DFT results

compound & space group & case & functional & remark & result & experiment \\
\hline
orthorhombic K2CaCdBiSb & I2_12_12_1 & - & vdW-DF3-opt1 & - & V/N 33.9 A^3/atom & - \\
trigonal TiZr3SSe7 & P3m1 & - & rVV10 & - & V/N 24.8 A^3/atom & - \\
Cd2YSbO6 & R3 & - & vdW-DF-cx & - & V/N 13.4 A^3/atom & - \\
Ag3Pt4Zn & I4/mmm & - & PET-OMAD-S (machine-learned potential) & - & minimum optical phonon frequency ω_min at the Γ point (imaginary modes negative) 66.18 1/cm & - \\
rhombohedral magnesium silicon nitride & R3m & - & HSE06 hybrid DFT & - & computed E_gap 2.94 eV & MgSiN2 (wurtzite-type superstructure, orthorhombic, Pna21): band gap 5.6 eV (powder, X-ray absorption and emission spectroscopy) \\
orthorhombic Ta2Fe2Ir3Rh & Fmmm & - & MACE-MPA-0 (machine-learned potential) & - & E_f -0.47 eV/atom & - \\
orthorhombic InAlAsSb & Pmm2 & at 1 GPa & DFT (PBEsol) & - & V/N 27.9 A^3/atom & - \\
monoclinic KTiO3 & C2/m & - & DFT (PBEsol) & - & effective mass of electrons 1.20 m_e & - \\
rhombohedral Ga2Al3P2Sb3 & R3m & at 3 GPa & DFT (PBEsol) & - & minimum optical phonon frequency ω_min at the Γ point (imaginary modes negative) 33.12 1/cm & - \\
cubic NiCu3 & Pm-3m & on the lattice of PtCu3 & WC & - & total magnetic moment per atom 0.00 μB/atom & - \\
monoclinic In2B2PAs3 & Cm & - & r2SCAN meta-GGA & - & E_f 0.09 eV/atom & - \\
monoclinic IrPtRh2 & P2/m & - & MACE-MPA-0 (machine-learned potential) & - & V/N 14.5 A^3/atom & - \\
orthorhombic Cu2SnSTe2 & Cmc2_1 & - & r²SCAN+D3(BJ)-ATM & - & V/N 25.2 A^3/atom & - \\
Nb4Co & I4/m & on the lattice of Nb4Rh & r2SCAN meta-GGA & - & DOS near E_F (about ±0.2 eV) 0.898 states/eV per atom & - \\
θ-aluminum oxide & - & - & r2SCAN meta-GGA & - & computed lowest direct band-gap energy E_dir 5.877 eV & Al2O3 (corundum, R-3c): band gap 9.1 eV (300 K, normal-incidence specular reflectance) \\
cubic ZrMoV4 & F-43m & - & DFT (PBEsol) & - & V/N 14.9 A^3/atom & - \\
Sc3As2S & P-3m1 & +1.2% biaxial strain in the (0001) plane & MS0 & - & DOS near E_F (about ±0.2 eV) 0.293 states/eV per atom; total energy per atom referenced to zero strain 2.216 meV per atom; average in-plane normal stress (+ tensile, − compressive) 1.996 GPa & - \\
SnTiSiGeO7 & P1 & - & optB88-vdW & doubtful: it includes the strain energy of another functional's geometry & E_f -2.45 eV/atom & - \\
Hf2CrN3 & Immm & -0.75% biaxial strain in the (001) plane & HSE06 hybrid DFT & - & V/N 10.9 A^3/atom & - \\
CsKH2S2 & Pm & -1% biaxial strain in the (100) plane & r2SCAN meta-GGA & without LO-TO splitting & highest optical phonon frequency at Γ 2658 1/cm & - \\
tetragonal NbCoGa2 & P4/mmm & -3% uniaxial strain along [100] & SCAN+rVV10 & - & DOS near E_F (about ±0.2 eV) 0.392 states/eV per atom; mean Fermi velocity ⟨v_F⟩ 4.870 10⁵ m/s; spin polarisation of the electronic states near the Fermi level -2.61 %; maximum site-projected spin moment 0.832 μ_B & - \\
tetragonal K2MoCl4Br2 & I4/mmm & - & HISS & - & computed E_gap 2.20 eV & - \\
tetragonal Nb7Cu & P4/mmm & - & r2SCAN meta-GGA & without LO-TO splitting & highest optical phonon frequency at Γ 248 1/cm & - \\
triclinic Mo2O2Br7Cl & P1 & - & rVV10 & - & Voigt–Reuss–Hill shear modulus 10.71 GPa; aggregate Young's modulus Y (VRH) 27.32 GPa; highest Gamma-point phonon wavenumber of the calculated cell 901.5 1/cm; enthalpy of mixing ΔH_mix from the I4 end members MoOCl4 and MoOBr4 1.170 meV per atom; Hill-averaged Poisson ratio 0.275 & - \\
monoclinic Ba4Zn2BiAsSb2 & Pm & - & DFT (PBEsol) & - & E_f -0.82 eV/atom & - \\
tetragonal SrMgO2 & I4_1/amd & - & r2SCAN meta-GGA & - & E_f -2.75 eV/atom & - \\
tetragonal Cd4Co & I4/m & +2.25% biaxial strain in the (001) plane & DFT (PBEsol) & without LO-TO splitting & highest optical phonon frequency at Γ 206 1/cm & - \\
VPt & P4/mmm & +1% biaxial strain in the (001) plane & LAK & - & computed E_gap 0.00 eV & - \\
orthorhombic WMo2Ru2 & Fmm2 & - & DFT (PBEsol) & - & DOS near E_F (about ±0.4 eV) 0.964 states/eV per atom; highest Gamma-point phonon wavenumber of the calculated cell 259.6 1/cm & - \\
hexagonal YPd2Al & P6_3/mmc & - & DFT (PBEsol) & - & E_f -0.94 eV/atom & - \\
monoclinic GdLaON & P2/m & - & r2SCAN meta-GGA & - & bulk modulus B 145 GPa & - \\
A-type yttria & - & +0.75% uniaxial strain along [1-100] & DFT (PBEsol) & - & computed lowest direct band-gap energy E_dir 4.525 eV & unstrained Y2O3 (cubic, Ia-3): band gap 5.6 eV \\